Simulation summary

HSE06@PBE run on In2Na2GeS6 (Cc), +2.25% uniaxial strain along [100], other dimensions held finished: computed bandgap energy = 3.16 eV; vs lab value: unstrained In2Na2GeS6 (Cc): band gap = 3.17 eV (powder, 298 K, UV-vis diffuse reflectance)
HSE06 run on Cd4Hg2STe5 (P3m1), +2% uniaxial strain along [0001] finished: computed bandgap energy = 0.15 eV
GW (G₀W₀@PBE) run on 1T-SnSSe finished: computed bandgap energy = 1.36 eV; vs lab value: SnSSe (alloy, P-3m1): band gap = 1.59 eV (nanostructure, diffuse reflectance)
mBJ run on ScSi2VO8 (I-4m2) finished: computed bandgap energy = 1.70 eV
r²SCAN run on Al8Cu3Ni2Co3 (Pmm2), at 5 GPa finished: computed bandgap energy = 0.00 eV
PBE run on SnSi4 (C2/m), on the lattice of GeSi4 (remark: doubtful: so small a gap may close between the k-points) finished: computed bandgap energy = 0.08 eV
HSE06@PBE run on wurtzite Si0.5Ge0.5, -1% uniaxial strain along [1-100] finished: computed bandgap energy = 0.88 eV; vs lab value: Si0.5Ge0.5 (alloy, amorphous): optical gap = 1.43 eV (film, hydrogenated a-Si,Ge:H, about 50 at.% Ge, magnetron sputtered, Tauc plot)
GW (G₀W₀@PBE) run on Ge2Bi2Te5 (Cm), -2.4% biaxial strain in the (001) plane (remark: doubtful: the k-points may have missed a band edge, or a crossing of bands) finished: computed bandgap energy = 0.42 eV